DFT results

According to r2SCAN+rVV10, germanium telluride (GeTe) in R$\bar{3}$m has a mean atomic volume of 28.5 Å³/atom. Measurements on GeTe (Fm-3m) find a volume of 27.27 Å³/atom (diffraction).